Task: estimate the LDA result for a 2D form of 3R-molybdenum(IV) sulfide in R3m (5 layers).
Answer: calculated smallest direct gap 1.441 eV

Q: What does HSE06@PBE give for the (100) surface of orthorhombic MgGeN2 in Pna21 (11.0 Å film)?
A: The calculated band gap is 2.65 eV.
Experiment gives MgGeN2 (Pna21) a band gap of 4.28 eV (film, optical transmittance).

Task: estimate the rSCAN result for HfSnGe2O8 in P2/m (remark: doubtful: it includes the strain energy of another functional's geometry).
Answer: energy of mixing from HfSn3O8 and HfGe3O8 in the P2/m structure 26.61 meV/atom

Task: estimate the HSE06 result for the (010) face of zinc cadmium mercury telluride (Zn2CdHg3Te6) in Cm (20.1 Å film).
Answer: calculated smallest direct gap 1.288 eV

Task: estimate the MACE-MPA-0 (machine-learned potential) result for a neutral oxygen monovacancy (site 3 of 4) in ordered Ge0.5Si0.5O2 in P2_1 (24-atom cell, from the pure elements).
Answer: formation energy 5.66 eV

Task: estimate the LDA (VWN) result for the (11-20) surface of MoRu in P-6m2 (9.6 Å film).
Answer: density of states within about 0.2 eV of the Fermi level 1.029 states/eV per atom

Q: What does r²SCAN give for scandium indium copper oxide (ScIn2Cu3O6) in C2/m?
A: The formation energy is -1.73 eV per atom.

Task: estimate the PBE0@PBE result for SnF2 in P41212.
Answer: calculated band gap 4.91 eV

Task: estimate the PBEsol+D3 result for ordered Sb2Se0.5S2.5 in Cm.
Answer: formation energy -0.38 eV per atom

Task: estimate the PBE+D3(BJ) result for hafnium titanium selenide (Hf2TiSe6) in R-3 (remark: doubtful).
Answer: density of states within about 0.2 eV of the Fermi level 0.136 states/eV per atom

Q: What does PET-MAD-S 1.6 (machine-learned potential) give for substitutional boron on the carbon site (next to 5 Hf and 1 Ti) in hafnium titanium carbide (Hf2TiC3) in I4/mmm (1 in 15)?
A: The substitution energy is 1.49 eV.

Q: What does PBEsol give for substitutional lead in A7 elemental antimony (under -1% of biaxial strain in the (0001) plane, 12.5% Pb)?
A: The density of states within about 0.4 eV of the Fermi level is 0.348 states/eV per atom.

Task: estimate the HSE06 result for Sb substituting for S (next to 3 In) in rhombohedral ZnIn2S4 in R3m (6.25% Sb) (remark: doubtful: a missing or small moment may come from starting with too little spin, or none).
Answer: calculated widest gap near the Fermi level 1.335 eV, calculated gap between filled and empty levels 0.000 eV, net spin moment of the cell 0.000 μB and largest spin moment on one atom 0.000 μB
Experiment gives undoped ZnIn2S4 (R3m) a band gap of 2.99 eV (single crystal, 91 K, optical absorption).

Task: estimate the AM05 result for SrPd5 in P6/mmm.
Answer: density of states within about 0.4 eV of the Fermi level 0.866 states/eV per atom

Q: What does HSE06 give for ordered Cs0.5Rb0.5SbO3 in Fm-3m?
A: The calculated band gap is 0.00 eV.

Task: estimate the PBE result for 3C-carborundum(110) (9.2 Å film, hydrogen-capped).
Answer: electron affinity 3.06 eV

Q: What does PBE0@PBE give for ordered Ga0.5Al0.5N(010) in Pmc2_1 (10.9 Å film)?
A: The calculated smallest direct gap is 4.368 eV.

Task: estimate the rev-vdW-DF2 result for Hf5C2N3 in C2/m.
Answer: density of states within about 0.4 eV of the Fermi level 0.224 states/eV per atom

Task: estimate the rVV10 result for magnesium tin oxide (MgSn3O4) in Amm2.
Answer: mean electron effective mass 0.34 electron masses

Q: What does SCAN give for neutral carbon in an interstitial position in niobium(II) sulfide in P-3m1 (36-atom cell, Nb-rich) (remark: doubtful: it includes the strain energy of another functional's geometry)?
A: The formation energy is 2.53 eV.

Q: What does PBEsol+D3(BJ) give for ordered Mg0.25Zn0.75O(11-20) in P3m1 (8.1 Å film)?
A: The electron affinity is 4.30 eV.

Task: estimate the PBE result for substitutional cobalt on the iron site in marcasite iron ditelluride in Pnnm (12.5% Co) (remark: doubtful).
Answer: density of states within about 0.4 eV of the Fermi level 0.387 states/eV per atom

Task: estimate the PBEsol result for a (100)-cut slab of intermetallic CoNiCu (about 12 Å thick ({0001} on the underlying hexagonal axes), with Ru for the outermost Co).
Answer: mean distance to the nearest neighbour 2.427 Å, height between the outermost atoms 10.42 Å and distance from a replaced site to the nearest atom of the rest of the film 2.475 Å

Task: estimate the PBEsol result for zinc telluride (remark: doubtful: it includes the strain energy of another functional's geometry).
Answer: formation energy -0.39 eV per atom
In the lab, ZnTe (F-43m) shows a formation enthalpy of -119.2 kJ/mol (zincblende, 298 K).

Task: estimate the revTPSS result for Ti substituting for Sn in anatase-type SnO2 in I41/amd (1 in 10) (remark: doubtful: it includes the strain energy of another functional's geometry).
Answer: substitution energy -3.56 eV

Task: estimate the LDA result for ordered CdSnS0.5Se1.5 in R3m.
Answer: lattice constant a 4.043 Å and lattice constant c 38.81 Å

Q: What does PET-MAD-S 1.6+D3(BJ) (machine-learned potential) give for wurtzite lithium bromide?
A: The formation energy is -1.89 eV per atom.
Experimentally, LiBr (Fm-3m) has a formation enthalpy of -350.2 kJ/mol, or -1.815 eV/atom (298 K).

Task: estimate the r²SCAN result for Sb substituting for Ge (3-fold site) in SnGe2SeTe2 in P3m1 (1 in 8) (remark: doubtful).
Answer: substitution energy 0.69 eV

Task: estimate the PBE result for ordered Zr0.2Ti0.8N in Immm.
Answer: lattice constant a 3.058 Å, lattice constant b 4.345 Å and lattice constant c 15.29 Å

Task: estimate the HSE06+D3(BJ) result for InGa2As2Sb(11-20) in P3m1 (6.4 Å film).
Answer: calculated band gap 0.89 eV

Q: What does PBEsol+D3 give for zincblende aluminium phosphide(110) in F-43m (9.7 Å film) (remark: doubtful: it includes the strain energy of another functional's geometry)?
A: The surface energy is 1.18 J/m².

Q: What does PBE give for intermetallic RhPd2(0001) in P-3m1 (20.2 Å film)?
A: The surface energy is 1.33 J/m².